TlSrVO4 (P212121): calculated and measured properties

Volume
- calculated, PBE+U: 16.64 Å³/atom
- calculated, r²SCAN: 15.87 Å³/atom
- measured: 15.83 Å³/atom (diffraction)